DFT results

* (110)-oriented CuPt surface in P4/mmm, film thickness 5.9 Å: PBEsol (remark: doubtful: it includes the strain energy of another functional's geometry) γ_surf 2.15 J m⁻²
* (110)-oriented L10-ordered MnGa surface, film thickness 15.1 Å: PBE (remark: doubtful: it includes the strain energy of another functional's geometry) γ_surf 1.36 J m⁻²
* ordered Sn0.2Ge0.4Si0.4 in Cm, P(Si) defect (site 3 of 4), 1 in every 12 substituted: PBE (remark: doubtful) energy of substitution 0.20 eV
* LiH in Fm-3m, (001) surface, 4.0 Å film: revPBE (remark: doubtful: it includes the strain energy of another functional's geometry) γ_surf 0.24 J m⁻²
* AlBN2 in P-6m2: SCAN (remark: doubtful: it includes the strain energy of another functional's geometry) ΔE_mix vs. P-6m2 BN and P-6m2 AlN 704.8 meV per atom
* SrMg2Bi2 in P-3m1: HSE06@PBE computed largest energy gap near the Fermi level 1.121 eV, computed occupied-unoccupied gap 1.121 eV
* diantimony tritelluride in Pnma, isolated sheet, 2-layer slab: PBE+D3(BJ) cleaving energy 0.55 J m⁻²
* tungsten(IV) telluride in Pmn2_1: PBE+D3(BJ) average volume per atom 24.6 Å^3/atom
* yttrium sesquioxide in R-3c, Hg(Y) defect, 1 in every 12 substituted: LDA net μ_spin per cell 1 μ_B, maximum spin magnetic moment on a single atom 0.147 μ_B
* ordered Si0.25Ge0.75 in P-4m2, V(Si)^{0} defect, cell size N_atoms = 32: r²SCAN mean outward NN displacement Δr around the defect -0.149 Å, largest host-atom relaxation distance 0.164 Å
* (001)-oriented B20 PtGa surface, film thickness 9.9 Å: PBEsol (remark: doubtful: it includes the strain energy of another functional's geometry) γ_surf 1.30 J m⁻²
* InAlTe3 in R-3, Sn(Al) defect, 1 in every 6 substituted: PBE+D3 density of states N(E) averaged over approximately E_F ± 0.4 eV 0.155 states/eV per atom
* titanium(II) selenide in Pnma, Sn(Ti) defect, with 6.25% tin: PBEsol density of states N(E) averaged over approximately E_F ± 0.4 eV 0.630 states/eV per atom
* Co3NiB2 in Fmm2: revPBE density of states N(E) averaged over approximately E_F ± 0.4 eV 1.049 states/eV per atom, degree of spin polarisation around E_F -43.32 %, maximum spin magnetic moment on a single atom 0.840 μ_B
* CoNiAl2 in Pmm2: PET-OMat-S (machine-learned potential) average volume per atom 12.4 Å^3/atom
* Zr2GaBiTe2 in P-4m2, neutral Ga vacancy, 24-atom cell, from the pure elements: rev-vdW-DF2 (remark: doubtful: it includes the strain energy of another functional's geometry) formation energy 0.27 eV
* zincblende tin monocarbide in F-43m, B(Sn) defect, with 6.25% boron: AM05 computed largest energy gap near the Fermi level 0.899 eV, computed occupied-unoccupied gap 0.000 eV
* GeBiSbTe4 in R3m, sheet, 1 layer: r²SCAN+rVV10 (remark: doubtful) ionisation energy 5.25 eV
* NbMo, (100)-oriented film, ~8 Å thick: PBE workfunction 3.73 eV
* (100)-oriented PtAu5 surface in C2/m, film thickness 21.2 Å: WC workfunction 5.32 eV
* Ga2Al2As3Sb in R3m: WC computed occupied-unoccupied gap 0.000 eV
* GaSb, (10-10) film, about 11 Å thick, with As for the outermost Sb: PBEsol computed lowest direct bandgap 0.546 eV
* ilmenite (TiFeO3), Fe(i)^{0} defect, cell size N_atoms = 40: HSE06 net μ_spin per cell 34 μ_B, maximum spin magnetic moment on a single atom 3.442 μ_B
* karrooite (MgTi2O5) in Cmcm, (001) surface, 5.1 Å film: PBE γ_surf 1.13 J m⁻²
* RuCoNi in P3m1: MACE-MPA-0 (machine-learned potential) average volume per atom 12.2 Å^3/atom
* cubic perovskite calcium metastannate: MACE-MPA-0 (machine-learned potential) average volume per atom 13.5 Å^3/atom; vs experiment: volume 12.28 Å³/atom (diffraction)
* lanthanum copper oxyselenide in P4/nmm: PBE computed E_g 1.49 eV; vs experiment: band gap 2.8 eV (powder, diffuse reflectance absorption edge)
* (110)-oriented ordered Nb0.5Ta0.5Mo surface in Fm-3m, film thickness 9.0 Å: LDA density of states N(E) averaged over approximately E_F ± 0.2 eV 0.928 states/eV per atom
* rutile germanium(IV) oxide, H(i)^{0} defect, Ge-rich limit, 24-atom supercell: PBEsol formation energy 1.58 eV
* Ta2NbN3 in P-62c: PBEsol length of lattice vector a 5.185 Å, lattice constant c 5.789 Å
* Sn2Ge3SiN8 in C2: PBE length of lattice vector a 9.988 Å, lattice constant b 6.957 Å, lattice constant c 7.056 Å
* indium(II) telluride in P6_3/mmc, isolated sheet, 1-layer: r²SCAN+rVV10 ionisation energy 5.70 eV